According to r2SCAN+rVV10, Cu2ZnGeS4(001) [I-42m] grown on SrMoO4(001) [I4_1/a] has a work per unit area to separate the interface into two free surfaces of 0.684 J/m^2, a minimum atom–atom distance between film and substrate of 2.17 Å and a dipole-induced potential shift at the interface of 0.653 eV.
At the HSE06 with spin-orbit coupling where it matters, over all directions level, ZnMg2S3 (space group Cc, #9) shows an average electron effective mass of 0.26 m0.
At the r2SCAN+rVV10 level, Cu3Sn(001) [Pmmn] grown on TlSbTe2(01-12) [R-3m] (remark: this method failed a lab check: work of separation) shows a work per unit area to separate the interface into two free surfaces of 0.953 J/m^2.
According to r2SCAN+rVV10, PtCoO2(0001) [R-3m] grown on Ti(0001) [P6_3/mmc], fit 3 has a work per unit area to separate the interface into two free surfaces of 8.34 J/m^2, a minimum atom–atom distance between film and substrate of 2.59 Å and a contact potential Vc of 0.225 eV.
At the r2SCAN+rVV10 level, Ti9Se2(010) [Pbam] grown on BaBr2(100) [Pnma] (remark: this method failed a lab check: work of separation) shows a work per unit area to separate the interface into two free surfaces of 0.681 J/m^2.
At the r2SCAN+rVV10 with HSE06 band edges level, WN(0001) [P-6m2]/Tm2O2S(0001) [P-3m1] (remark: this method failed a lab check: a barrier's change between two metals on one substrate; 4f levels left out) shows an n-type SBH of 1.46 eV and a p-type SBH of 2.68 eV.
At the DFT-r2SCAN level, eta2-AlCu (space group C2/m, #12) shows a volume of 13.7 Å3/atom. As measured, AlCu (C2/m) has a volume of 14.03 Å³/atom (diffraction).
At the DFT-r2SCAN level, cesium cyanate (space group Ima2, #46) shows a heat of formation of -1.09 eV/atom.
According to r2SCAN+rVV10, Fm-3m Na2S(110) on I-42d CuInS2(110) has a work per unit area to separate the interface into two free surfaces of 0.711 J/m^2, a minimum atom–atom distance between film and substrate of 2.50 Å and a dipole-induced potential shift at the interface of -1.41 eV.
According to r2SCAN+rVV10 with HSE06 band edges, Li2O(111) covered by Au(111) has an n-type SBH of 5.42 eV.
At the r2SCAN+rVV10 with HSE06 band edges level, SiTe2(01-11) [P-3m1]/HfZrO4(110) [P-1] [baddeleyite (110)] (remark: this method failed a lab check: a barrier's change between two metals on one substrate) shows an n-type SBH of 2.31 eV and a p-type SBH of 3.06 eV.
According to r2SCAN+rVV10 with HSE06 band edges, the BaZnOS(001) [Cmcm]/Si(111) [Fd-3m] heterojunction has a valence band discontinuity ΔEv (positive if higher in BaZnOS) of -0.270 eV and a conduction band discontinuity ΔEc (positive if higher in BaZnOS) of 1.99 eV.
At the r2SCAN+rVV10 level, SrO(100) [Fm-3m] grown on 4H SiC(11-20) shows a work per unit area to separate the interface into two free surfaces of 1.86 J/m^2, a minimum atom–atom distance between film and substrate of 1.82 Å and a dipole-induced potential shift at the interface of -5.43 eV.
At the DFT-r2SCAN level, ordered Sr0.5Ca0.5Al2 (space group F-43m, #216) shows a net magnetization of 0.00 μB per atom.
At the r2SCAN+rVV10 level, TiPtSn(110) [F-43m] grown on CuGaSe2(110) [I-42d] shows a work per unit area to separate the interface into two free surfaces of 1.63 J/m^2, a minimum atom–atom distance between film and substrate of 2.54 Å and a dipole-induced potential shift at the interface of -0.475 eV.
According to r2SCAN+rVV10, V(100) [Im-3m] grown on BiPO4(10-10) [P3_121] has a minimum atom–atom distance between film and substrate of 1.95 Å.